Calculated properties

compound	space group	experimental value	theory	average volume per atom [Å3/atom]
cesium silver antimony chloride (Cs2AgSbCl6)	P4/mmm	Cs2AgSbCl6 (Fm-3m): volume 30.32 Å³/atom (213 K, diffraction)	GGA-PBEsol	30
zincblende gallium antimonide	F-43m	-	MS2	29
GeC	R3m	-	PET-MAD-S 1.6 (machine-learned potential)	12
TiWAgCu2	I4mm	-	MACE-MPA-0 (machine-learned potential)	15